DFT results

- tetragonal RuCuAl4 (I422, No. 97): DFT (PBE) formation enthalpy -0.32 eV/atom
- monoclinic zirconia: DFT (PBE) mean atomic volume 12.0 A^3/atom [observed: volume 11.74 Å³/atom (diffraction)]
- zinc-blende gallium antimonide: CHGNet 0.3.0+D3(BJ) (machine-learned potential) (remark: without LO-TO splitting) highest phonon wavenumber at q = 0 (without LO–TO splitting) 122 cm-1 [observed: highest zone-centre phonon 225.6 cm⁻¹ (zinc blende, Raman scattering)]
- monoclinic Ta3VN4O4 (Cm, No. 8), lattice fixed to that of Ta3NbN4O4: DFT (r2SCAN) (remark: doubtful) m_h* (harmonic average over directions) 1.641 m_e
- HfSn2S6, atomically thin sheet: DFT (PBE) valence band maximum below the vacuum level 6.66 eV
- orthorhombic ScTaO4 (scandium tantalate) (Cmmm, No. 65): DFT (r2SCAN) mean atomic volume 11.9 A^3/atom
- monoclinic InGa2AlAs4 (Cm, No. 8), -0.75% [001] uniaxial strain: hybrid DFT (HSE06) calculated bandgap 1.56 eV
- trigonal CdZn3S2Se2 (P3m1, No. 156), -3.6% (0001) biaxial strain, out-of-plane dimension fixed: SevenNet-l3i5 (machine-learned potential) E_strain 26.50 meV atom⁻¹, direction-averaged in-plane stress σ_ip (positive for tension) -5.487 GPa
- rhombohedral LiSbTe2 (R-3m, No. 166): PW91 calculated direct gap E_g,dir 0.781 eV
- cubic AgCu2In (F-43m, No. 216), at 6 GPa: WC mean atomic volume 14.6 A^3/atom
- tetragonal TaMoC2 (P4/mmm, No. 123), lattice fixed to that of ZrTaC2: SevenNet-0 (machine-learned potential) Hill shear modulus 36.13 GPa, Young's modulus (Voigt–Reuss–Hill average) 102.2 GPa, C11 260.0 GPa, C12 191.2 GPa, C13 167.4 GPa, C33 229.1 GPa
- monoclinic HfNb (P2_1/m, No. 11): vdW-DF electronic DOS in a window of about ±0.2 eV centered on the Fermi energy 1.425 states/eV per atom, average electron speed at the Fermi level 2.790 10⁵ m/s, Hill shear modulus 33.50 GPa, Young's modulus (Voigt–Reuss–Hill average) 92.30 GPa, Voigt-Reuss-Hill Poisson ratio ν_VRH 0.378, speed of sound (longitudinal, polycrystalline) 3.959 km s⁻¹
- cubic K2PdAgF6 (Fm-3m, No. 225): rev-vdW-DF2 electronic DOS in a window of about ±0.2 eV centered on the Fermi energy 0.373 states/eV per atom
- tetragonal ordered Hf0.25Zr0.75O2 (P-4m2, No. 115), +1% [110] uniaxial strain: DFT (PBEsol) calculated direct gap E_g,dir 4.050 eV
- tetragonal ZrCoNiSi2 (I-4m2, No. 119): DFT (PBEsol) electronic DOS in a window of about ±0.2 eV centered on the Fermi energy 0.699 states/eV per atom, spin polarization around the Fermi energy 9.80 %, maximum local spin moment 0.364 μ_B
- InGaAsBi (Pmm2): DFT-LDA (remark: without LO-TO splitting) highest phonon wavenumber at q = 0 (without LO–TO splitting) 217 cm-1
- trigonal ordered CdS0.75Se0.25 (P3m1, No. 156), at 8 GPa: DFT (PBE) (remark: doubtful) average high-frequency dielectric constant 6.289
- tetragonal GaInY2As4 (P4/mmm, No. 123): DFT (r2SCAN) mean atomic volume 23.6 A^3/atom
- orthorhombic MoAl2 (Cmmm, No. 65): DFT (PBE) electronic DOS in a window of about ±0.2 eV centered on the Fermi energy 0.741 states/eV per atom
- tetragonal Zr2Au (I4/mmm, No. 139): DFT (PBEsol) mean atomic volume 20.5 A^3/atom [observed: volume 20.52 Å³/atom (diffraction)]
- GeSe2, sheet, +0.8% biaxial strain in its plane: DFT (r2SCAN) calculated direct gap E_g,dir 0.733 eV
- hexagonal Li2Ni3NbO8 (P6_3mc, No. 186), -4.5% (0001) biaxial strain, out-of-plane dimension fixed: DFT (PBE) total magnetic moment per atom 0.21 μ_B/atom
- InGaSe2 (R3m): SevenNet-0+D3(BJ) (machine-learned potential) Hill shear modulus 13.98 GPa, Young's modulus (Voigt–Reuss–Hill average) 36.45 GPa, C11 69.31 GPa, C12 29.24 GPa, C13 12.32 GPa, C33 44.26 GPa
- wurtzite indium nitride (P6_3mc, No. 186), under biaxial strain of +1% in the (11-20) plane: DFT (PBEsol) (remark: without LO-TO splitting) highest phonon wavenumber at q = 0 (without LO–TO splitting) 552 cm-1 [observed: InN (F-43m): highest zone-centre phonon 457 cm⁻¹ (film, Raman scattering)]